DFT results

Rb₂AuI₄ (space group Pbam, No. 55), temperature: 300 / Boltzmann equation in r2SCAN / average frequency-normalised phonon broadening at 300 K at the r2SCAN level: 36.7 %
SrNiSn₂ (space group Cmcm, No. 63) / r2SCAN / net magnetization: 0.00 μB/atom
TlTeF5 (space group Pnma) / perturbation theory for the dielectric response (r2SCAN) / electronic dielectric constant used for the polaron calculation: 2.79
MgMn₂Rh₂O₈ (space group Imm2, No. 44) / Boltzmann equation in r2SCAN+U (remark: without scattering by spins) / κ_lat anisotropy ratio (max/min) at 300 K from BTE calculations using r2SCAN with a Hubbard U correction: 1.16 / κ_lat along the lowest-conductivity axis (T = 300 K, BTE, r²SCAN+U): 38.41 W/(m K) / average lattice thermal conductivity at 300 K from the Boltzmann transport equation with r2SCAN+U: 40.92 W/(m K) / orientationally averaged lattice contribution to the thermal conductivity for a crystallite size of 20 nm at 300 K (DFT+U, r2SCAN functional): 6.75 W/(m K)
LaNiCuGe₂ (space group P4/nmm, No. 129) / anisotropic Eliashberg theory in r2SCAN / T_c (anisotropic Eliashberg, r2SCAN): 0.0 K
Cu₂BeSiTe₄ (space group I-42m, No. 121), temperature: 300, mass of: Be, mass: 65.4 / Boltzmann equation in r2SCAN, with Be's mass set to 65.4 / κ_l,avg (300 K, BTE, r2SCAN, mass of one element modified): 11.08 W/(m K) / maximum directional κ_L at 300 K from the r2SCAN phonon Boltzmann transport equation with one element's mass modified: 12.11 W/(m K) / r2SCAN BTE phonon thermal conductivity κ_ph in the direction of poorest heat conduction at 300 K, with one element assigned a different mass: 9.02 W/(m K) / κ_L,max/κ_L,min at 300 K (r²SCAN, BTE, mass of one element modified): 1.34 / mean phonon thermal conductivity of the isotopically pure crystal at 300 K from the Boltzmann transport equation in r2SCAN, with the mass of one element altered: 11.42 W/(m K) / average phonon linewidth-to-frequency ratio at 300 K from the r2SCAN Boltzmann transport equation with the mass of one element modified: 0.79 %
monoclinic Cu₂SiS₃ / derived from AMSET without the carriers' screening of phonons (r2SCAN's bands fitted to HSE06's, with spin-orbit coupling), and from the phonons' Boltzmann equation (r2SCAN) / dimensionless figure of merit at 600 K, optimised over electron concentration, with the phonon thermal conductivity scaled from 300 K: 0.152
Be₂Si₂Sb₃P (space group C2, No. 5) / TASK / theoretical offset of the lowest direct gap above the band gap from the TASK meta-GGA: 0.22 eV
FeSbSe (space group P2₁/c, No. 14) / r2SCAN+rVV10 / net magnetization: 0.00 μB/atom
Sc2Zr3Ge4 (space group P21/c) / r2SCAN / net magnetization: 0.00 μB/atom
RbSb₂Se₄ (space group P-1, No. 2) / r2SCAN / volumetric mass density: 4.83 g/cm^3 / energy above the convex hull of competing phases: -8 meV/atom / cohesive energy per atom: 2.87 eV per atom
TlBH₄ (thallous borohydride) (space group P4₂/nmc, No. 137) / r2SCAN0 (remark: without LO-TO splitting) / ω_max(Γ): 2349 cm-1
BaZnGeSe₄ (space group Ama2, No. 40) / r2SCAN / enthalpy of formation: -1.12 eV per atom
AgGaTe2 (space group I-42d) / r2SCAN / r2SCAN electron-phonon coupling constant λ at a doping of 0.1 holes per atom: 0.32 / logarithmic average phonon frequency ω_log at 0.1 holes per atom in r2SCAN: 7.4 meV / superconducting T_c from an anisotropic r2SCAN calculation at a hole concentration of 0.1 per atom: 0.0 K / superconducting critical temperature T_c at a hole concentration of 0.1 per atom in r2SCAN: 0.0 K
Ga₄AsP₃ (space group P-43m, No. 215) / Boltzmann equation in r2SCAN / coherence fraction κ_C/(κ_P + κ_C) at 300 K from r2SCAN BTE calculations: 0.39 % / highest-to-lowest directional ratio of lattice thermal conductivity κ_l at 300 K obtained by solving the BTE with r2SCAN force constants: 1.00 / lattice contribution to the thermal conductivity along the least conducting axis at 300 K, calculated by solving the BTE with the r²SCAN functional: 50.47 W/(m K) / mean ratio of phonon line width to phonon frequency at 300 K (DFT-BTE, r2SCAN): 0.50 % / avg. lattice thermal conductivity (LTC) at 300 K with the r2SCAN meta-GGA: 50.5 W/(m K)
monoclinic perovskite bismuth scandium oxide / r2SCANh / V/N: 13.7 Å³/atom [measured: BiScO3 (C2): volume = 13.73 Å³/atom (diffraction)]
Mg₂HgZn₂Se₅ (space group I-4m2, No. 119) / r2SCANh / V/N: 25.3 Å³/atom
Nb₃C₂ (space group P-3m1, No. 164) / r2SCAN+rVV10 / volumetric mass density: 7.73 g/cm^3 / energy above the convex hull of competing phases: 74 meV/atom / cohesive energy per atom: 7.74 eV per atom / density of states at the Fermi level: 0.52 per eV per atom
Co2B (space group I4/mcm) / r2SCAN / maximum local magnetic moment: 1.43 μ_B / magnitude of the spin polarization at the Fermi level: 46 % / FM stabilisation energy against the most favourable competing order: 46 meV per magnetic atom [measured: ordered moment = 0.81 μB (single crystal, for Co, magnetometry)]
2H delafossite copper aluminum dioxide / BSE on r2SCAN / oxygen K-edge XANES linear dichroic signal: 2.53 Mb / BSE core-exciton binding energy of the first O K-edge peak: 0.7 eV
Ba₇Tl₃O₂ (space group Cmmm, No. 65) / r2SCAN+rVV10 / V/N: 32.5 Å³/atom
Pr3SbTe2 (space group Immm) / PBEsol / V/N: 31.7 Å³/atom
Na₂Sn₃ (space group Fdd2, No. 43) / r2SCAN / net magnetization: 0.00 μB/atom
Sc₂PbS (space group R-3m, No. 166) / Eliashberg theory (on r2SCAN's linear response, with PBEsol's spin-orbit correction) / electronic heat capacity coefficient calculated with r2SCAN, after any correction for spin-orbit interaction: 15.85 mJ/(mol K²) / T_c (anisotropic Eliashberg, r2SCAN, any SOC correction included): 7.7 K / λ: 1.00 / T_c (isotropic Migdal–Eliashberg): 7.4 K / superconducting gap variation across the Fermi surface (r2SCAN, SOC-corrected where applicable): 57 % / defect-free London length λ_L calculated with r2SCAN, including the spin-orbit correction if any: 73 nm
Ag₃CuCl₄ (space group Pmn2₁, No. 31), (210) surface plane / r2SCAN+rVV10 / E_surf: 0.22 J/m2
BaGe₄O₉ (barium tetragermanate) (space group P321, No. 150), (10-10) surface plane / r2SCAN / E_surf: 1.22 J/m2
Hf₂ZrC₂ (space group R-3m, No. 166) / the bands' velocities (r2SCAN, with PBEsol's spin-orbit correction) / r2SCAN plasma frequency: 3.54 eV
WCoSi (space group Pnma, No. 62) / r2SCAN / enthalpy of formation: -0.30 eV per atom
Tl₃FeCl₅ (space group I4/mcm, No. 140) / Meep, on r2SCAN with the gap of HSE06 / extinction ratio of the wire-grid polariser at a wavelength of 365 nm: 0.0 dB / WGP transmittance at 365 nm: 96 %
Al₆C₃N₂ (space group R-3m, No. 166) / r2SCAN / shear modulus of elasticity: 120 GPa / modulus of elasticity: 294 GPa
MgHg₃S₄ (space group P-43m, No. 215) / r2SCAN, static, by perturbation theory / maximum co-polarised NLO coefficient d in the static limit: 52.75 pm/V / powder-averaged static SHG coefficient: 38.61 pm/V
RhGa5 (space group I4/mcm) / r2SCAN / enthalpy of formation: -0.32 eV per atom